Simulation summary

* Sn5SiGe6 (P31m): PET-OMAD-S (machine-learned potential) bulk modulus 52 GPa
* FeNi2 (I4/mmm), manganese substitutional on iron (MnFe), 1-in-9 replacement: DFT-PBEsol density of states within about 0.4 eV of the Fermi level 1.047 states/eV per atom, spin polarisation near the Fermi level -32.80 %, net spin moment of the cell 34.27 μB, largest spin moment on one atom 2.801 μB
* ordered Cd0.2Mg0.5Hg0.3S0.8Te0.1Se0.1 (Pm): DFT-PBEsol formation energy -0.8 eV/atom
* FeCo2 (I4/mmm), (001) surface, 15.9 Å film: DFT-PBEsol density of states within about 0.2 eV of the Fermi level 1.113 states/eV per atom, spin polarisation near the Fermi level -66.20 %, largest spin moment on one atom 2.547 μB
* TiGeSi, (001) film, about 9 Å thick (on the ordered crystal's own axes), with V for the outermost Ge: DFT-PBEsol mean distance to the nearest neighbour 2.497 Å, height between the outermost atoms 6.996 Å, distance from a replaced site to the nearest atom of the rest of the film 2.447 Å
* scandium orthoaluminate (R32), zinc substitutional on aluminum (ZnAl), 1-in-8 replacement: DFT-PBEsol substitution energy 5.8 eV
* YSc2N3 (110) surface (I4/mmm), 4.6-Å-thick slab: DFT-PBEsol ionization potential 3.0 eV
* indium monoarsenide, (110) film, thickness ~9 Å, P replacing the outermost As atoms: DFT-PBEsol mean distance to the nearest neighbour 2.563 Å, height between the outermost atoms 6.734 Å, distance from a replaced site to the nearest atom of the rest of the film 2.547 Å
* dimagnesium germanide, (111) film, thickness ~11 Å, Ca replacing the outermost Mg atoms: DFT-PBE (remark: doubtful) work function 2.0 eV
* PdNi5, (100) film, ~8 Å slab cut parallel to {110} of the cubic parent structure, with Pt occupying the outermost Ni sites: DFT-PBE magnetic moment 0.5 μB/atom
* Co2NiCu (C2/m): DFT-PBEsol mean distance from Co to its 12 nearest neighbours 2.467 Å
* ordered W0.5Mo0.5O3 (Pmn21), sheet, N = 2 layers: DFT-PBE ionization potential 8.1 eV
* ordered Ba0.5Sr0.5TiO3 (R3m), iron substitutional on titanium (FeTi) (site 2 of 2), 1-in-8 replacement: PBE+U net spin moment of the cell 4 μB, largest spin moment on one atom 3.418 μB
* La3YO6 (11-20) surface (P3m1), 7.7-Å-thick slab: DFT-PBE ionization potential 4.0 eV
* SnSi5Ge6 (P31m), antimony substitutional on germanium (SbGe) (site 3 of 3), 1-in-18 replacement: vdW-DF-cx (remark: doubtful: it includes the strain energy of another functional's geometry) substitution energy 0.8 eV
* alpha-trisilicon tetranitride, boron substitutional on silicon (BSi) (site 2 of 2), 1-in-12 replacement: DFT-PBEsol (remark: doubtful) net spin moment of the cell 0.457 μB, largest spin moment on one atom 0.100 μB
* Ge7C (P-43m), neutral native carbon interstitial (C_i), 32-site supercell, μ_C at the C-rich limit: MS2 (remark: doubtful: it includes the strain energy of another functional's geometry) formation energy 2.2 eV
* B1 calcium monotelluride: DFT (LDA) bulk modulus 45 GPa [expt.: bulk modulus 41.8 GPa (high-pressure X-ray diffraction)]
* Ga3AsSb2 (100) surface (I-4m2), 4.2-Å-thick slab: DFT-r2SCAN mean distance to the nearest neighbour 2.513 Å, distance between the film's outermost nuclei 3.176 Å, shortest distance between two atoms 2.387 Å
* ordered Ge0.75Si0.25 (P3m1), neutral missing germanium atom (VGe) (site 2 of 6), 32-site supercell, μ_Ge at the Ge-rich limit: DFT-PBE formation energy 2.1 eV
* Al3N2As (Imm2), neutral As-on-Al antisite (4-fold site), 30-atom cell: PBE+D3 density of states within about 0.4 eV of the Fermi level 0.111 states/eV per atom
* AlN, Si substituting for Al in a sheet, 1 in 16: DFT (LDA) substitution energy 1.4 eV
* NaCl-type lithium iodide (110) surface, 4.3-Å-thick slab: PET-OMAD-S (machine-learned potential) surface energy 0.2 J/m2
* Mo4O2Se3Te3 (Pm): DFT-PBE density of states within about 0.4 eV of the Fermi level 0.359 states/eV per atom